DFT results

Ti$_3$Ge (110) [I$\bar{4}$]
functional: DFT (r2SCAN)
r2SCAN molecular adsorption energy of H$_2$: -0.34 eV

O'3-NaNiO2 [C2/m]
functional: r2SCAN+U
E$_f$: -1.36 eV/atom

Li$_5$BiO$_5$ [C2/m]
functional: hybrid DFT (HSE06)
computed E$_{gap}$: 3.02 eV

Li$_2$Cu$_3$Zn (11$\bar{2}$3) [R$\bar{3}$m]
functional: DFT (r2SCAN)
E$_{surf}$: 1.21 J m⁻²

tin dioxide [P3$_2$21]
functional: DFT (r2SCAN)
E$_f$: -1.45 eV/atom
experimental value: SnO2 (rutile, P42/mnm): formation enthalpy = -138.8 kcal/mol

Ba$_5$Sb$_2$O$_2$ [Pnma]
functional: hybrid DFT (HSE06)
average volume per atom: 35.0 Å³/atom

bismuth tellurobromide (11$\bar{2}$0) [P3m1]
functional: r2SCAN+rVV10
E$_{surf}$: 0.51 J m⁻²

Ta$_2$AuAl$_3$ [P6$_3$/mmc]
functional: DFT (r2SCAN)
K$_0$: 179 GPa

Tl$_2$PbMo$_2$O$_8$ [R$\bar{3}$m]
functional: r2SCAN+rVV10
electron effective mass m*: 1.99 m0

hafnium tungstate [C2/c]
functional: DFT (r2SCAN)
modulus of rigidity (G): 47 GPa
modulus of elasticity in tension: 123 GPa

MgP$_4$O$_6$Cl$_{10}$ [P$\bar{1}$]
functional: a hybrid's calculation of manganese's light (HSE06 ΔSCF on r2SCAN+U's structure, scaled to measurement)
emission energy E$_{em}$ of Mn²⁺: 2.008 eV

MgZn2S3 [Cmc21]
functional: DFT (r2SCAN)
ρ: 3.37 g/cc
formation energy with respect to competing phases: 17 meV/atom
cohesive energy E$_c$: 3.45 eV/atom

Rb$_2$Tl$_2$PbO$_6$ [C2/m]
functional: DFT (r2SCAN)
ρ: 7.40 g/cc
formation energy with respect to competing phases: -8 meV/atom
cohesive energy E$_c$: 3.45 eV/atom

Cs$_2$Cu$_3$NiF$_{10}$ [C2/m]
functional: r2SCAN+U
computed smallest direct band-gap energy E$_g$,dir: 2.50 eV

LaTiSbO$_6$ [P312]
functional: derived from HSE06, and from the study of self-trapping (r2SCAN, with the carrier's self-interaction removed), with any spin-orbit correction
computed band gap (including any spin-orbit correction) minus the self-trapped electron level depth: 3.50 eV

CuP2 [P21/c]
functional: derived from HSE06, and from the study of doping limits (r2SCAN, against HSE06's band edges)
energy span from the hole-doping limit to the electron-doping limit: 2.18 eV